1. tetragonal SrTiO3: r²SCAN shear modulus G 113 GPa, Young's modulus (Y) 282 GPa [experiment: SrTiO3 (Pm-3m): shear modulus = 112.8 GPa (pulse-echo ultrasonics at ambient conditions), Young's modulus = 285 GPa]
2. Ta2NbPt3 in Pmma: r²SCAN shear modulus G 125 GPa, Young's modulus (Y) 322 GPa
3. YNi5Zn7 in Imm2: r²SCAN shear modulus G 54 GPa, Young's modulus (Y) 144 GPa
4. Cr3B4 in Immm: r²SCAN shear modulus G 195 GPa, Young's modulus (Y) 449 GPa